Calculated properties

compound; symmetry; case; observed; method; V/N [Å³/atom]
Ba2Nb2O7; No. 12; P = 12 GPa; -; r2SCAN; 14.3
BeMg4SSe4; R3m; -; -; HSE06; 23.7
Ba2SeH2; No. 164; -; -; HSE06; 27.2
Ca6PtAg; No. 38; uniaxial [010] strain of +2.25%; -; PET-OMAD-S (machine-learned potential); 31.1
In4AlPSb4; I-4m2; -; -; PET-OMAD-S (machine-learned potential); 31.5
PdAs2; Pnnm; -; PdAs2 (Pa-3): volume 17.87 Å³/atom (diffraction); PET-MAD-S 1.6 (machine-learned potential); 18.9
Cu2CdSiSe2Te2; C2; -; -; LDA; 24.2
AlSiCN; P3m1; -; -; r2SCAN; 10.4
Hf3Ta2NbC6; P-3m1; -; -; PBEsol; 11.5
ordered Sr0.8Ba0.2O; No. 139; -; -; r2SCAN; 18.1
InAl4BP6; No. 156; -; -; SevenNet-0 (machine-learned potential); 20.0
ordered CaAg3Al0.5Ga1.5; No. 187; -; -; PET-OMat-S (machine-learned potential); 20.4